DFT results

Task: estimate the r2SCAN meta-GGA result for Ge solute in (001)-oriented Si (−1% strain) in contact with Cl at Δμ = −0.005 eV.
Answer: surface energy (E_surf) 0.377 J/m2, distance in Δμ to the closest phase boundary 0.98 eV and energy change on segregation -0.0330 eV

Q: What does r2SCAN meta-GGA give for ErAu2 in I4/mmm?
A: The elongation of the crystal's equilibrium form is 1.19, the particle flatness (Wulff model) is 1, the fraction of the Wulff shape covered by the predominant {hkl} family is 33 %, the mean surface energy of the equilibrium morphology is 1.24 J/m2, the E_form (5 nm NP) is -0.766 eV per atom and the Wulff shape sphericity Ψ is 0.93.

Q: What does r2SCAN+D4 give for BiAsO4 in I41/amd?
A: The magnetic moment is 0.00 μB/atom.

Task: estimate the a learned potential, which relaxed it where DFT didn't result for Hf4TlC3Bi in P3m1, No. 156.
Answer: MLIP-optimized volume 17.14 Å3/atom, energy of formation from structural optimisation using only a machine-learning force field -0.798 eV per atom and distance to the convex hull for the structure optimised solely with a machine-learnt potential 68 meV/atom

Q: What does r2SCAN meta-GGA give for the (100) surface of barium aluminum tantalate in Fm-3m, No. 225?
A: The surface formation energy is 1.31 J/m2.

Task: estimate the r2SCAN meta-GGA result for GaRhCl6 (gallium rhodium chloride) in C2/c, No. 15.
Answer: formation enthalpy -1.08 eV per atom

As measured, K2Zn2Be2Si3O11 (Imma) has a volume of 12.18 Å³/atom (diffraction).
Task: estimate the r2SCAN meta-GGA result for K2Zn2Be2Si3O11 in Imma, No. 74.
Answer: volume per atom 12.2 Å3/atom

Q: What does DFT (PBEsol) give for LiSi11BO24 in P1, No. 1?
A: The magnetic moment is 0.00 μB/atom.

Task: estimate the r2SCAN meta-GGA result for Hf5Ge3Si in Pnma, No. 62.
Answer: calculated band gap 0.00 eV

Q: What does HSE06 hybrid DFT give for SrCd2Br6 (strontium cadmium bromide) in Pbcn, No. 60?
A: The calculated band gap is 3.38 eV.

Task: estimate the r2SCAN+rVV10 result for Ba2YAlPo5 in Cmc21.
Answer: formation enthalpy -1.32 eV per atom

Task: estimate the r2SCAN+rVV10 result for ThGeS in I4/mmm, No. 139.
Answer: formation enthalpy -1.61 eV per atom

Q: What does r2SCAN meta-GGA give for ScFe2Si2 in I4/mmm?
A: The magnetic moment is 0.97 μB/atom.

Task: estimate the VASP (HSE06 on PBE+U geometries) result for Ba in a 10 nm thick Al9Ga14In13N36 layer.
Answer: defect energy level relative to the valence band maximum 1.068 eV, log10 of the nonradiative SRH lifetime -5.98 s and log10(IQE) at J = 10 A cm⁻² 1.91 %

Q: What does r2SCAN+rVV10 give for the (10-11) surface of PbCdI3 (lead cadmium iodide) in P-31m, No. 162 (remark: perhaps lowered by a distortion)?
A: The surface formation energy is 0.12 J/m2.

When MnO2 (phase not stated) is measured, the band gap is 0.25 eV.
Task: estimate the r2SCAN+U result for 1T-MnO2 in P-3m1.
Answer: calculated band gap 2.24 eV

Task: estimate the r2SCAN+rVV10 result for AgCuI2 (silver copper iodide) in P-4m2, No. 115.
Answer: volume per atom 30.4 Å3/atom

Task: estimate the DFT (PBE) result for AuCu3-type LaPd3.
Answer: formation enthalpy -0.80 eV per atom

Task: estimate the r2SCAN+rVV10 result for the (011) surface of aluminium antimonate in P21212, No. 18.
Answer: surface formation energy 1.78 J/m2

Task: estimate the PET-MAD corrected by r2SCAN+rVV10, by classical dynamics result for TlCuBrCl2 in I4/mcm, No. 140 (remark: an upper limit).
Answer: log₁₀ of the 600 K Cu self-diffusivity D* (defect-free lattice, may be an upper limit) -8.27 log₁₀ of cm²/s

Task: estimate the r2SCAN meta-GGA result for the (001) surface of anti-ThCr2Si2-type La2BiO2.
Answer: surface formation energy 0.99 J/m2

Task: estimate the DFT code (PBEsol) result for AlN: AlN with 2 C and 1 H added, structure 9d6d98.
Answer: relative energy (starting structure = 0) -4.75 eV

Task: estimate the r2SCAN meta-GGA result for intermetallic RhSn4 in P3121, No. 152.
Answer: volume per atom 23.3 Å3/atom

Task: estimate the r2SCAN+rVV10 result for the (001) surface of MgMo4B4 in Pmmn.
Answer: work function Φ 2.78 eV

Q: What does r2SCAN meta-GGA give for bismuth copper selenium oxide in P4/nmm, No. 129?
A: The formation enthalpy is -0.72 eV per atom.

Q: What does r2SCAN meta-GGA give for hafnium tin carbide MAX phase?
A: The magnetic moment is 0.00 μB/atom.

In the lab, Cu2Sb (P4/nmm) shows a density of 8.339 g/cm³.
Q: What does DFT (PBE) give for cuprostibite (dicopper antimonide)?
A: The density ρ is 8.27 g/cc, the energy above the convex hull of competing phases is 22 meV/atom, the cohesion energy is 3.22 eV per atom and the electronic DOS g(EF) is 0.31 per eV per atom.

Experiment gives FeCu2Al7 (P4/mnc) a volume of 14.92 Å³/atom (diffraction).
Q: What does r2SCAN meta-GGA give for FeCu2Al7 in P4/mnc?
A: The volume per atom is 14.4 Å3/atom.

Q: What does r2SCAN meta-GGA give for ThRu2Si2 (thorium ruthenium silicide) in I4/mmm, No. 139?
A: The volume per atom is 17.3 Å3/atom.

Task: estimate the DFT (PBE) result for intermetallic LaGa2 in P4/nmm, No. 129.
Answer: magnetic moment 0.00 μB/atom

Q: What does r2SCAN+rVV10 give for Pb2SnF6 (lead tin fluoride) in Cmcm, No. 63?
A: The magnetic moment is 0.00 μB/atom.

Q: What does r2SCAN meta-GGA give for Mg2Ir5B2As in P4/mbm, No. 127?
A: The density ρ is 14.05 g/cc, the energy above the convex hull of competing phases is 22 meV/atom, the cohesion energy is 5.89 eV per atom and the electronic DOS g(EF) is 0.27 per eV per atom.